cubic perovskite SrFeO3, ε_biax = +1.5% in the (110) plane by r2SCAN meta-GGA -> net magnetic moment μ 0.8 μB per atom [lab value: unstrained SrFeO3 (Pm-3m): saturation moment per atom = 0.7 μB (in a saturating field, 4 K, pulsed-field magnetization along [111])]
stannite Cu2MnSnSe4 (space group I-42m) by optB88-vdW -> net magnetic moment μ 0.6 μB per atom
Co2In3 (space group P-3m1) by HSE06 hybrid DFT -> net magnetic moment μ 0.8 μB per atom
rhombohedral KSmSe2 (space group R-3m), under an applied pressure of 1 GPa by PBEsol+SOC -> net magnetic moment μ 1.2 μB per atom
tetragonal Al6MoWCo4 (space group I4/mmm) by r2SCAN meta-GGA -> net magnetic moment μ 0.2 μB per atom
cubic Mn2CoGa (space group F-43m), ε_biax = +3.6% in the (001) plane by AM05 -> net magnetic moment μ 1.7 μB per atom [lab value: Mn2CoGa (F-43m): net moment = 0.512 μB/atom (at 2 K, by magnetometry, on a single crystal)]
hexagonal VGe2 (space group P6_222), lattice parameters set to TiGe2 values by DFT-LDA (remark: doubtful) -> net magnetic moment μ 0.0 μB per atom
cubic Co2ZnSn (space group Fm-3m), +2.4% biaxial (110) strain at constant perpendicular cell length by GGA-PBEsol -> net magnetic moment μ 0.1 μB per atom
B20 MnSi (space group P2_13), ε_biax = +0.75% in the (001) plane by GGA-PBEsol -> net magnetic moment μ 0.5 μB per atom [lab value: unstrained MnSi (B20, P213): saturation moment per atom = 0.2 μB (spontaneous moment per Mn; helimagnetic in zero field)]
tetragonal PtCuNi2 (space group P4/mmm) by HSE06 hybrid DFT -> net magnetic moment μ 0.5 μB per atom
Ni3CuAl2 (space group P3m1) by WC -> net magnetic moment μ 0.1 μB per atom
tetragonal CrFe2ScN (space group P4/mmm) by r2SCAN meta-GGA -> net magnetic moment μ 0.3 μB per atom
trigonal LiSrCuF6 (space group P312), under uniaxial strain of +1.5% in the [1-100] direction by r²SCAN+D4 -> net magnetic moment μ 0.2 μB per atom
Mn3HgTe4 (space group P1), -1.5% uniaxial strain along [010] by HSE06 hybrid DFT -> net magnetic moment μ 0.0 μB per atom
rhombohedral NiCr2SnO6 (space group R3) by GGA-PBEsol -> net magnetic moment μ 0.4 μB per atom
cubic TiPtAl2 (space group Fm-3m) by r²SCAN+D3(BJ)-ATM -> net magnetic moment μ 0.6 μB per atom